DFT results

Ag1 La1 Mg1 Pb2 (I4̄m2, No. 119) | optB88-vdW | density of states within about 0.2 eV of the Fermi level: 0.596 states/eV per atom
As1 Mn1 Pd5 (P4/mmm, No. 123), -3% biaxial strain in (001), no Poisson relaxation | DFT-PBEsol (remark: not the ground state) | density of states within about 0.4 eV of the Fermi level: 0.410 states/eV per atom | largest spin moment on one atom: 3.873 μB | mean in-plane stress, positive in tension: -13.88 GPa
Ge3 Mo1 Zr4 (I4/mcm, No. 140) | DFT-PBEsol | volume: 18 Å³ per atom
Au1 Cu1 Zr4 (I422, No. 97) | DFT-PBEsol | volume: 19 Å³ per atom
Cs2KCoC6N6 (Fm-3m) | WC (remark: doubtful) | mean electron mass: 5.63 electron masses
ordered InMo₀.₅W₀.₅N₃ (R3, No. 146) | PBEsol+DMFT | largest lasting moment of a d shell in the paramagnet: 0.000 μB | largest instantaneous moment of a d shell: 1.658 μB
Ag1 Au1 Ta6 (Pm3̄, No. 200) | SG4 | density of states within about 0.2 eV of the Fermi level: 1.481 states/eV per atom
ordered Hf₁.₅Zr₂.₅Zn (Amm2, No. 38) | DFT-PBEsol | energy of formation: -0.1 eV per atom
Nb1 O5 Ta1 (Pm, No. 6) | DFT (LDA) | volume: 14 Å³ per atom
Pt1 Se2 Te2 V1, nanosheet | DFT-r2SCAN (remark: doubtful) | work function: 4.6 eV
caesium hexafluoromanganate(IV) (P3̄m1, No. 164), +2% biaxial strain parallel to (0001) | DFT (LDA) | largest spin moment on one atom: 2.636 μB | energy relative to the unstrained cell: 2.147 meV/atom | mean in-plane stress, positive in tension: 1.323 GPa
C₆H₉AlF₃NO (P2₁/c, No. 14) | DFT (LDA) (remark: doubtful: it includes the strain energy of another functional's geometry) | energy of formation: -0.9 eV per atom
Cs2 Hf1 O3 (Cmce, No. 64) | DFT-PBEsol | volume: 24 Å³ per atom
tantalum(V) oxide (I4/mmm, No. 139) | DFT-r2SCAN | computed band gap: 1.8 eV [observed: Ta2O5 (phase not stated): band gap 4.1 eV (approximate value)]
C1 Cl3 F3 Si1 (C2/m, No. 12), [100] axis strained uniaxially by +1.6% | HSE06+D3 | computed smallest direct gap: 7.950 eV
Br1 Cl2 F3 Si1 (Cmce, No. 64), at 0.5 gigapascals | rVV10 | volume: 20 Å³ per atom
Al1 Ca1 Cu1 Se3 (Cm, No. 8) | SevenNet-l3i5 (machine-learned potential) (remark: without LO-TO splitting) | top optical phonon: 358 cm⁻¹
ordered Hf₀.₅Zr₀.₅V₃N₄ (Fmmm, No. 69) | SevenNet-0 (machine-learned potential) | volume: 10 Å³ per atom
Cd1 Li2 S4 Si1 (I4̄2m, No. 121) | LC-ωPBE | computed band gap: 9.0 eV [observed: Cd1 Li2 S4 Si1 (Pmn21): band gap 3.76 eV]
Ba2AgIn7 (P-4m2) | WC+SOC | density of states within about 0.2 eV of the Fermi level: 0.389 states/eV per atom
C3H3BrN2O3 (P21/m) | MACE-MPA-0+D3(BJ) (machine-learned potential) | lowest optical phonon at the zone centre (negative if imaginary): -33.06 cm⁻¹
B2 CuTi (Pm3̄m, No. 221) | DFT-r2SCAN | bulk modulus: 138 GPa
C2 Ge2 Ta1 Ti3 (Pmm2, No. 25), [001] axis strained uniaxially by -1.6% | DFT-r2SCAN (remark: doubtful: the average over energy may be far from the value at the Fermi level itself, and can even change the other way) | density of states within about 0.2 eV of the Fermi level: 0.539 states/eV per atom
Au2 Nb1 (P6/mmm, No. 191), +3% biaxial strain in (0001), no Poisson relaxation | DFT-r2SCAN | mean distance to the nearest neighbour: 2.748 Å | shortest distance from Nb to its first shell of neighbours: 2.748 Å | longest distance from Nb to its first shell of neighbours: 3.094 Å